Calculated properties

According to rigid-ion Morse (force field), ZrSiO4 (P-421m) has a mean atomic volume of 10.5 A^3/atom. In experiments on ZrSiO4 (I41/amd), the volume is 10.95 Å³/atom (diffraction).
According to MACE-MPA-0 (machine-learned potential), GaAlB2N4 (P3m1) (-1.5% biaxial strain in the (0001) plane) has a mean atomic volume of 8.2 A^3/atom.